First-principles data

compound	symmetry	case	method	remark	result	experiment
hexagonal La3RhAl3Sn2	P-62m	-	r2SCAN meta-GGA	-	volume per atom 25 Å3/atom	-
orthorhombic InGa2P3	Cmc2_1	ε_biax = -2.4% in the (100) plane	DFT (PBEsol)	doubtful	static dielectric constant 13	-
Cd2PtAg	P4/mmm	-	r²SCAN+SOC	-	electronic DOS in a window of about ±0.2 eV centered on the Fermi energy 0.276 states/eV per atom	-
AuPd4In	P3m1	-	PET-OMAD-S (machine-learned potential)	-	VRH shear modulus G 37.14 GPa; Young's modulus E in the Hill approximation 103.6 GPa; C11 193.8 GPa; C12 147.2 GPa; C13 131.9 GPa; C33 290.9 GPa	-
trigonal Ba3Al3Ge2SbO14	P321	-	DFT (PBEsol)	without LO-TO splitting	highest phonon wavenumber at q = 0 (without LO–TO splitting) 839 1/cm	-
tetragonal ZrSi4C5	I-4	-	r2SCAN meta-GGA	without LO-TO splitting	highest phonon wavenumber at q = 0 (without LO–TO splitting) 810 1/cm	-
La4Se3SCl4	Pm	+2.4% biaxial strain in the (001) plane	M08-HX	-	calculated band gap E_g 4.4 eV	-
rock salt strontia	Fm-3m	ε_biax = -1.6% in the (001) plane	r2SCAN meta-GGA	without LO-TO splitting	highest phonon wavenumber at q = 0 (without LO–TO splitting) 248 1/cm	unstrained SrO (Fm-3m): highest zone-centre phonon 224 cm⁻¹